DFT results

At the PBEsol level, Ni3AuCu2In2 [Amm2] shows an atomic volume of 13.8 Å³/atom.
At the MACE-MPA-0+D3(BJ) (machine-learned potential) level, LiReO4 [I41cd] shows a G_VRH of 7.74 GPa, an isotropic Young's modulus in the Voigt–Reuss–Hill (VRH) scheme of 21.40 GPa, a C11 of 44.31 GPa, a C12 of 15.35 GPa, a C13 of 29.90 GPa and a C33 of 36.68 GPa.
According to r²SCAN, CsKPb2As2 [P3m1] has a C13 of 14.39 GPa, a C33 of 32.31 GPa, a C44 of 14.22 GPa, a Poisson's ratio (Hill) of 0.257, a longitudinal wave speed cL in a polycrystal of 2.681 km/s and a transverse elastic wave velocity in the polycrystal of 1.534 km/s.
According to LDA, VReSe3Te [Pm] has a D(E) averaged from about 0.2 eV below to about 0.2 eV above EF of 0.446 states/eV per atom.
According to MACE-MPA-0 (machine-learned potential), HfZrTi2As2 [Cmcm] has a bulk modulus B of 161 GPa.
At the r²SCAN level, VCoGe [Pnma] (-1% biaxial strain in the (100) plane) shows a cell length a of 6.083 Å, a lattice parameter b of 3.595 Å, a cell parameter along the c axis of 6.832 Å, a mass density of 8.112 g/cm3, a mean NN distance of 2.362 Å and a shortest Ge–neighbor distance in the first coordination shell of 2.280 Å.
According to PBEsol, Fe2Te [C2/m] has a magnetic moment of 1.49 μ_B/atom.
When Zr3Au (Pm-3n) is measured, the volume is 20.64 Å³/atom (diffraction). At the r²SCAN level, A15 Zr3Au shows an atomic volume of 20.9 Å³/atom.